We ran optB88-vdW on an atomically thin sheet of TaWMoSe₆ in Cm, no. 8 (layer number N = 1) and found that its computed E_gap is 0.0 eV. We ran SCAN+rVV10 on the (010) surface of SrCa2Te3 in Immm (12.8 Å film) and found that its computed E_gap is 2.2 eV. When Au₃Sb₂(112̄0) surface in R3̄m, no. 166 (7.9 Å thick film) is calculated with DFT-r2SCAN, the computed E_gap is 0.0 eV. When Sr₂Cu₂ZnO₂S₂(100) surface in I4/mmm, no. 139 (7.9 Å thick film) is calculated with MS-PBEl, the computed E_gap is 0.9 eV. When bulk Sr2Cu2ZnO2S2 (I4/mmm) is measured, the band gap is 2.5 eV. We ran DFT-HSE06 on CdHg₂Zn₂S₅(112̄0) surface in R3m, no. 160 (6.0 Å thick film) and found that its computed E_gap is 2.5 eV. We ran DFT-r2SCAN on SrCaGe in P4/nmm, no. 129 and found that its computed E_gap is 0.7 eV. When Ti4N in Pm-3m is calculated with DFT-r2SCAN, the computed E_gap is 0.0 eV. We ran HSE12 on a sheet of PdCuBr6 in C2/m (1 layer) and found that its computed E_gap is 1.5 eV. When Ag2Al in P-62m is calculated with DFT-PBEsol, the computed E_gap is 0.0 eV. When ε1-copper germanide(001) surface (9.0 Å thick film) is calculated with DFT-r2SCAN, the computed E_gap is 0.0 eV. We ran rev-vdW-DF2 on HfTi₄N₄(001) surface in I4/m, no. 87 (4.2 Å thick film) and found that its computed E_gap is 0.0 eV. We ran HISS on a (112̄0) slab of nickel trifluoride (NiF₃) in R3̄, no. 148 (4.8 Å thick film) (remark: doubtful: the result may owe much to the strain of another method's geometry) and found that its computed E_gap is 3.8 eV.